How well do first-principles methods describe NdC6N9 (Cmcm)?

### Volume
| source | value | notes |
|---|---|---|
| measured | 14.31 Å³/atom | diffraction |
| r²SCAN | 14.6 Å³/atom | calculated |